{"formula": "rhombohedral Ba2Hf7O16", "sg": "R-3", "case": "neutral V_O defect (site 3 of 4), 25-atom supercell, referenced to the pure elements", "xc": "SevenNet-0 (machine-learned potential)", "E_form [eV]": 6.9}
{"formula": "Si3GeO8", "sg": "Cmmm", "case": "Bi substituting for Si (site 2 of 2), 1 in 6", "xc": "DFT (LDA)", "remark": "doubtful: it includes the strain energy of another functional's geometry", "substitution energy E_sub [eV]": 8.8}
{"formula": "cubic SrLa2In", "sg": "Fm-3m", "xc": "RPBE", "ΔHf [eV/atom]": -0.2}
{"formula": "antiperovskite Sr3NSb", "sg": "Pm-3m", "xc": "DFT (PBE)", "lattice parameter a [Å]": 5.215, "measured": "a = 5.173 Å (Guinier powder XRD)"}
{"formula": "ScAlN2", "sg": "P4/mmm", "xc": "DFT (r2SCAN)", "remark": "doubtful: it includes the strain energy of another functional's geometry", "ΔHf [eV/atom]": -1.6}
{"formula": "NiSi2", "sg": "Fm-3m", "case": "(111) surface, 15.6 Å film", "xc": "DFT (PBE)", "WF [eV]": 4.5, "measured": "NiSi2 (Fm-3m): work function = 5.03 eV"}
{"formula": "D1a WNi4", "case": "(110) surface, 12.0 Å thick film", "xc": "DFT (PBE)", "DOS near EF (about ±0.2 eV) [states/eV per atom]": 0.987}
{"formula": "Ga3Al2P3As2", "sg": "R3m", "case": "(11-20) surface, 5.8 Å film", "xc": "DFT (PBE)", "E_vac − E_VBM [eV]": 5.4}
{"formula": "trigonal TaSn2S5Se", "sg": "P3m1", "xc": "PBE+D3(BJ)", "DOS near EF (about ±0.4 eV) [states/eV per atom]": 0.216}
{"formula": "rhombohedral Li2AuAlAs2", "sg": "R3m", "xc": "DFT (PBEsol)", "lattice parameter a [Å]": 4.253, "cell length c [Å]": 20.71}
{"formula": "tetragonal SnO2", "sg": "I4/m", "case": "neutral V_O defect (site 2 of 2), 36-site supercell, μ_O at the O-rich limit", "xc": "DFT (PBEsol)", "E_form [eV]": 3.9}
{"formula": "orthorhombic WMoSe4", "sg": "Pmma", "xc": "PBE+D3(BJ)", "average volume per atom [Å³ per atom]": 20}
{"formula": "rhombohedral KO3Br", "sg": "R3m", "case": "neutral Br_i defect, 45-atom supercell", "xc": "DFT (PBE)", "M_tot per cell [μB]": 1, "largest on-site spin moment [μB]": 0.407}
{"formula": "orthorhombic HfZr2CN2", "sg": "Imm2", "xc": "DFT (PBEsol)", "lattice parameter a [Å]": 3.235, "unit-cell parameter b [Å]": 4.564, "cell length c [Å]": 9.722, "calculated density [g cm⁻³]": 9.277, "mean nearest-neighbour distance [Å]": 2.274, "shortest interatomic contact [Å]": 2.258}
{"formula": "PtPd5Si3", "sg": "Cm", "case": "neutral Pd vacancy (site 3 of 3), 27-atom cell", "xc": "DFT (PBEsol)", "DOS near EF (about ±0.4 eV) [states/eV per atom]": 0.212}
{"formula": "trigonal Ta2VC3", "sg": "P-3m1", "case": "(10-10) surface, 10.8 Å thick film", "xc": "DFT (PBE)", "DOS near EF (about ±0.2 eV) [states/eV per atom]": 0.390}
{"formula": "orthorhombic Al3PSb2", "sg": "Imm2", "xc": "PET-OMAD-S+D3(BJ) (machine-learned potential)", "average volume per atom [Å³ per atom]": 25}
{"formula": "Cd6SSe5", "sg": "P3m1", "case": "Te substituting for Se (site 3 of 5), 1 in 15", "xc": "WC", "remark": "doubtful: it includes the strain energy of another functional's geometry", "substitution energy E_sub [eV]": 0.5}
{"formula": "tetragonal CoCuAl4", "sg": "P4/mmm", "case": "neutral Al_Cu defect, 24-atom supercell", "xc": "DFT (LDA)", "DOS near EF (about ±0.4 eV) [states/eV per atom]": 0.444}
{"formula": "NbWS2Se2", "sg": "Cm", "case": "sheet, 1 layer", "xc": "r2SCAN+D3(BJ)", "remark": "doubtful", "WF [eV]": 5.6}
{"formula": "orthorhombic Hf3TiSi8", "sg": "C222", "xc": "DFT (PBE)", "average volume per atom [Å³ per atom]": 16}
{"formula": "orthorhombic tridymite (SiO2)", "sg": "C2221", "case": "(110) surface, 4.4 Å thick film", "xc": "PBE+D3(BJ)", "electron affinity (EA) [eV]": 3.1, "measured": "SiO2 (amorphous): electron affinity = 0.9 eV (298 K)"}
{"formula": "PdNi", "sg": "R-3m", "case": "(11-20) surface, 5.3 Å film", "xc": "DFT (LDA)", "DOS near EF (about ±0.2 eV) [states/eV per atom]": 1.750, "spin polarization P close to the Fermi level [%]": -80.91, "largest on-site spin moment [μB]": 0.931}
{"formula": "Sn3C2Ge", "sg": "P3m1", "case": "neutral Cu interstitial, 24-atom cell, from the pure elements", "xc": "DFT (PBE)", "E_form [eV]": 1.1}
{"formula": "monoclinic GaAl4P5", "sg": "Cm", "case": "neutral Ga_Al defect (site 3 of 4), 30-atom supercell, referenced to the pure elements", "xc": "DFT (PBE)", "remark": "doubtful", "E_form [eV]": 0.4}
{"formula": "orthorhombic GeSiO4", "sg": "C2221", "xc": "DFT (PBEsol)", "theoretical electronic band gap [eV]": 4.0}
{"formula": "Ag2CuAl3", "sg": "P3m1", "xc": "DFT (PBE)", "lattice parameter a [Å]": 2.911, "cell length c [Å]": 13.08}
{"formula": "trigonal SrGe2", "case": "(11-20) surface, 6.2 Å thick film", "xc": "DFT (LDA)", "remark": "doubtful: it includes the strain energy of another functional's geometry", "E_surf [J m-2]": 0.9}
{"formula": "sudovikovite (PtSe2)", "case": "P_Se defect, with 8.33% phosphorus", "xc": "rev-vdW-DF2", "remark": "doubtful: the average over energy may be far from the value at the Fermi level itself, and can even change the other way", "DOS near EF (about ±0.4 eV) [states/eV per atom]": 0.238}
{"formula": "rhombohedral Ta3CN2", "sg": "R32", "xc": "DFT (PBEsol)", "ΔHf [eV/atom]": -1.0}
{"formula": "hexagonal CaCu4Pt", "sg": "P-6m2", "xc": "DFT (r2SCAN)", "calculated density [g cm⁻³]": 8.781, "mean nearest-neighbour distance [Å]": 2.575, "lattice parameter a [Å]": 5.075, "cell length c [Å]": 4.148, "average distance between Cu and its 6 nearest neighbours [Å]": 2.520, "average distance between Pt and its 6 nearest neighbours [Å]": 2.559}
{"formula": "orthorhombic perovskite CaMnO3", "case": "(100) surface, 10.7 Å thick film", "xc": "DFT (LDA)", "remark": "not the ground state; doubtful: it includes the strain energy of another functional's geometry", "E_surf [J m-2]": 1.4}